DFT results

At the HSE06@PBE level, neutral silicon on the germanium site in GeSiO4 (C2221, no. 20) (24-atom supercell) shows a theoretical largest Eg near the Fermi energy of 6.517 eV and a theoretical energy gap between occupied and unoccupied states of 6.517 eV.
According to LAK, antifluorite Mg2Ge has a theoretical largest Eg near the Fermi energy of 0.710 eV and a theoretical energy gap between occupied and unoccupied states of 0.710 eV. As measured, it has a band gap of 0.54 eV (antifluorite, 298 K, indirect).
At the optB88-vdW level, Ge3SiO8 (Cmmm, no. 65) shows a theoretical largest Eg near the Fermi energy of 1.324 eV and a theoretical energy gap between occupied and unoccupied states of 1.324 eV.
At the B3LYP level, InGa2N3 (P3m1) shows a theoretical largest Eg near the Fermi energy of 1.755 eV and a theoretical energy gap between occupied and unoccupied states of 1.755 eV.
At the DFT-PBE level, In substituting for Al in CuAlSi2N4 (I-4) (1 in 4) (remark: doubtful) shows a theoretical largest Eg near the Fermi energy of 1.581 eV.
According to r2SCAN+rVV10, Pb2ZrTiO6 (Pmm2, no. 25) has a theoretical largest Eg near the Fermi energy of 2.734 eV and a theoretical energy gap between occupied and unoccupied states of 2.734 eV.
At the HSE03 level, Ni substituting for Ag (site 2 of 3) in LiAg2Br3 (P2/m) (1 in 8) (remark: doubtful: the step to a band edge, which was taken from another method's bands, may not hold here) shows a theoretical largest Eg near the Fermi energy of 0.758 eV and a theoretical energy gap between occupied and unoccupied states of 0.758 eV.
At the PBE+D3(BJ) level, a neutral selenium vacancy (site 2 of 5) in TeSe5 (P1, no. 1) (30-atom supercell) (remark: doubtful) shows a theoretical largest Eg near the Fermi energy of 0.282 eV and a theoretical energy gap between occupied and unoccupied states of 0.000 eV.
According to AM05, neutral lithium on the gallium site in Li2GaAlTe4 (I-4, no. 82) (32-atom supercell) (remark: doubtful: the moment doesn't fit the electron count, so bands are partly filled on this k-mesh) has a theoretical largest Eg near the Fermi energy of 1.591 eV and a theoretical energy gap between occupied and unoccupied states of 0.000 eV.
According to DFT-r2SCAN, cadmium at the indium position (site 4 of 4) in a sheet of In4Se3S (25% Cd doping) has a theoretical largest Eg near the Fermi energy of 1.545 eV and a theoretical energy gap between occupied and unoccupied states of 0.000 eV.
At the DFT-HSE06 level, C substituting for N (site 4 of 4) in Ge2HfN4 (Cc) (1 in 16) (remark: doubtful) shows a theoretical largest Eg near the Fermi energy of 1.460 eV.
According to HSE06@PBE, W3MoS8 (Pmm2, no. 25) has a theoretical largest Eg near the Fermi energy of 1.329 eV and a theoretical energy gap between occupied and unoccupied states of 1.329 eV. Measurements on Mo0.25W0.75S2 (alloy, P63/mmc) find a band gap of 2.27 eV (1 layer, 300 K, scanning tunnelling spectroscopy).
According to DFT-PBE, GeSi2N4 (Pm) has a theoretical largest Eg near the Fermi energy of 3.523 eV and a theoretical energy gap between occupied and unoccupied states of 3.523 eV.
According to DFT-PBEsol, a neutral titanium vacancy (site 1 of 2) in Ti2Pt2GeSi (P-4m2, no. 115) (48-atom simulation cell, -0.75% equibiaxial strain parallel to (001)) (remark: doubtful: the moment doesn't fit the electron count, so bands are partly filled on this k-mesh) has a theoretical largest Eg near the Fermi energy of 0.325 eV and a theoretical energy gap between occupied and unoccupied states of 0.000 eV.
At the DFT (LDA) level, silicon at the aluminum position in InAlP2 (P3m1, no. 156) (substitution level 1/9) shows a theoretical largest Eg near the Fermi energy of 0.986 eV and a theoretical energy gap between occupied and unoccupied states of 0.000 eV. As measured, In0.5Al0.5P (zincblende random alloy, F-43m) has a smallest direct gap of 2.6 eV (film, low-temperature optical absorption).
At the DFT-HSE06 level, CrOCl (Pmmn, no. 59) shows a theoretical largest Eg near the Fermi energy of 3.280 eV, a theoretical energy gap between occupied and unoccupied states of 3.280 eV and a largest atomic spin magnetic moment of 2.909 μB. Experimentally, it has a band gap of 2.8 eV.
According to optB88-vdW, zirconium at the hafnium position in Hf3GeO8 (P-43m, no. 215) (16.7% Zr doping) has a theoretical largest Eg near the Fermi energy of 3.980 eV and a theoretical energy gap between occupied and unoccupied states of 3.980 eV.
According to DFT-PBEsol, lead at the aluminum position in AlVC2 (R3m, no. 160) (substitution level 1/7) has a theoretical largest Eg near the Fermi energy of 0.807 eV and a theoretical energy gap between occupied and unoccupied states of 0.000 eV.
According to DFT-PBEsol, a neutral gallium vacancy (4-fold site) in inverse spinel MgGa2O4 (Imma, no. 74) (28-atom supercell) has a theoretical largest Eg near the Fermi energy of 1.977 eV and a theoretical energy gap between occupied and unoccupied states of 0.000 eV.
At the r2SCAN+D3(BJ) level, a neutral Mg vacancy in MgZnO2 (P3m1) (under +2% of biaxial strain in the (0001) plane, 36-atom cell) shows a theoretical largest Eg near the Fermi energy of 2.361 eV and a theoretical energy gap between occupied and unoccupied states of 0.000 eV. When Mg0.5Zn0.5O (alloy) is measured, the band gap is 4.5 eV (film).
According to DFT-r2SCAN, Li8BC7 (C2/m, no. 12) (well-separated dopants) has a theoretical largest Eg near the Fermi energy of 1.439 eV and a theoretical energy gap between occupied and unoccupied states of 1.081 eV.
According to LAK, In2GaAl2As5 (Cm, no. 8) has a theoretical largest Eg near the Fermi energy of 1.021 eV and a theoretical energy gap between occupied and unoccupied states of 1.021 eV.
According to DFT-r2SCAN, a neutral oxygen vacancy (next to 1 Ge, 1 O, 1 Si and 1 Sn) in SnGeSi2O8 (Cmm2, no. 35) (24-atom supercell) has a theoretical largest Eg near the Fermi energy of 2.824 eV and a theoretical energy gap between occupied and unoccupied states of 2.824 eV.
At the PW91 level, phosphorus at the germanium position in Ge2As2Te5 (P-3m1, no. 164) (substitution level 1/8) shows a theoretical largest Eg near the Fermi energy of 0.218 eV and a theoretical energy gap between occupied and unoccupied states of 0.000 eV.
At the DFT-PBEsol level, Cl substituting for Te in Cd2Zn2S3Te (P3m1) (1 in 4) (remark: doubtful: this method may have relaxed the cell to another structure than the given one) shows a theoretical largest Eg near the Fermi energy of 0.888 eV.
At the PBE+U level, titanium at the niobium position (3-fold site) in KLiNb2O6 (P1, no. 1) (substitution level 1/6) shows a theoretical largest Eg near the Fermi energy of 3.880 eV and a theoretical energy gap between occupied and unoccupied states of 0.000 eV.
At the HSE06@PBE level, neutral sulfur on the tin site (next to 5 S and 1 Te) in Sn4S7Te (R3m, no. 160) (24-atom supercell) shows a theoretical largest Eg near the Fermi energy of 0.902 eV and a theoretical energy gap between occupied and unoccupied states of 0.902 eV.
At the HSE06@PBE level, AlF3 (Cmcm, no. 63) shows a theoretical largest Eg near the Fermi energy of 10.00 eV and a theoretical energy gap between occupied and unoccupied states of 10.00 eV. Experiment gives AlF3 (R-3c) a band gap of 11.0 eV (approximate value).
At the DFT-HSE06 level, a neutral As vacancy in In3P2As (P3m1) (24-atom cell) shows a theoretical largest Eg near the Fermi energy of 0.458 eV and a theoretical energy gap between occupied and unoccupied states of 0.000 eV.
According to PBE0@PBE, a neutral nitrogen vacancy (next to 1 Ge and 2 Si) in Ge3Si3N8 (R3, no. 146) (28-atom supercell) (remark: doubtful) has a theoretical largest Eg near the Fermi energy of 1.729 eV.
At the HSE03 level, CuCrO2 (C2/m) shows a theoretical largest Eg near the Fermi energy of 2.992 eV, a theoretical energy gap between occupied and unoccupied states of 2.992 eV and a largest atomic spin magnetic moment of 2.843 μB. When CuCrO2 (R-3m) is measured, the ordered moment is 2.8 μB (single crystal, for Cr, 5 K, neutron diffraction). When CuCrO2 (R-3m) is measured, the band gap is 3.2 eV.
At the HSEsol level, a neutral Ta interstitial in LaYTa2O8 (P2) (24-atom cell) shows a theoretical largest Eg near the Fermi energy of 2.963 eV, a theoretical energy gap between occupied and unoccupied states of 0.941 eV, a net spin magnetization integrated over the cell of 1 μB and a largest atomic spin magnetic moment of 0.359 μB.